{"compound": "cubic potassium tantalum oxide", "system": "(110) in-plane biaxial strain of -0.75%", "method": "PET-MAD-S 1.6 (machine-learned potential)", "volume [Å³ per atom]": 12.6, "experiment": "unstrained KTaO3 (Pm-3m): volume 12.69 Å³/atom (298 K, diffraction)"}
{"compound": "Hf2Co4AgAu", "space_group": "I4/mmm", "method": "PET-OMat-S (machine-learned potential)", "volume [Å³ per atom]": 14.4}
{"compound": "orthorhombic Ga5As4Sb", "space_group": "Imm2, #44", "method": "HISS", "volume [Å³ per atom]": 23.5}
{"compound": "tetragonal AlNi3Pt4", "space_group": "I4/mmm, #139", "method": "EAM (force field)", "volume [Å³ per atom]": 13.3}
{"compound": "tetragonal Sc2FePd", "space_group": "P4/mmm, #123", "method": "HSEsol", "volume [Å³ per atom]": 15.8}
{"compound": "orthorhombic InAl2N3", "space_group": "Imm2, #44", "method": "GAM", "volume [Å³ per atom]": 12.3}
{"compound": "hexagonal GeSi3", "space_group": "P-6m2, #187", "system": "(0001) in-plane biaxial strain of -1%", "method": "r2SCAN", "volume [Å³ per atom]": 20.3}
{"compound": "LiFeF6", "space_group": "R-3", "method": "PET-OMat-S (machine-learned potential)", "volume [Å³ per atom]": 12.4}
{"compound": "rhombohedral Sc2SbAsO6", "space_group": "R3m, #160", "system": "(10-10) in-plane biaxial strain of +0.8%", "method": "r²SCAN-L", "volume [Å³ per atom]": 14.8}
{"compound": "tetragonal magnesium telluride", "space_group": "P4/nmm, #129", "method": "rev-vdW-DF2", "volume [Å³ per atom]": 30.8, "experiment": "MgTe (P63mc): volume 33.00 Å³/atom (diffraction)"}
{"compound": "monoclinic MoNi2", "space_group": "C2/c, #15", "method": "MACE-MPA-0 (machine-learned potential)", "volume [Å³ per atom]": 12.5}
{"compound": "rhombohedral Zr2RuAl3", "space_group": "R-3m, #166", "method": "LDA", "volume [Å³ per atom]": 16.4}
{"compound": "orthorhombic IrAl3", "space_group": "Cmcm, #63", "method": "mBEEF", "volume [Å³ per atom]": 14.7}
{"compound": "LaH2I", "space_group": "R-3m", "method": "vdW-DF-cx", "volume [Å³ per atom]": 20.4}
{"compound": "Sc2CF2", "space_group": "R-3m", "system": "+1.5% biaxial strain in the (0001) plane", "method": "r²SCAN+D3(BJ)", "volume [Å³ per atom]": 13.2}
{"compound": "CsRb2TcO4", "space_group": "I-4", "method": "LDA", "remark": "doubtful: it relaxed to a cell whose proportions differ from the given one's by over 8%", "volume [Å³ per atom]": 20.4}
{"compound": "tetragonal SrZnCuGe2", "space_group": "I-4m2, #119", "method": "revTPSS", "volume [Å³ per atom]": 18.3}
{"compound": "MnFeNi", "space_group": "Imm2", "method": "SevenNet-0 (machine-learned potential)", "volume [Å³ per atom]": 11.0}
{"compound": "ZrSe2", "space_group": "R-3m", "method": "BEEF-vdW", "volume [Å³ per atom]": 28.5}
{"compound": "trigonal Nb6CN2", "space_group": "P-31m, #162", "method": "SevenNet-0 (machine-learned potential)", "volume [Å³ per atom]": 14.0}
{"compound": "trigonal Rb2AgRhH6", "space_group": "P-3m1, #164", "system": "(0001) in-plane biaxial strain of -4.5%", "method": "PET-MAD-S 1.6 (machine-learned potential)", "volume [Å³ per atom]": 15.0}
{"compound": "cubic MgIrAgIn", "space_group": "F-43m, #216", "method": "HSE06", "volume [Å³ per atom]": 17.1}
{"compound": "monoclinic CsGeFBr2", "space_group": "P21/m, #11", "method": "vdW-DF2", "volume [Å³ per atom]": 32.5}
{"compound": "trigonal Cu2In3", "space_group": "P-3m1, #164", "method": "BEEF-vdW", "volume [Å³ per atom]": 21.1}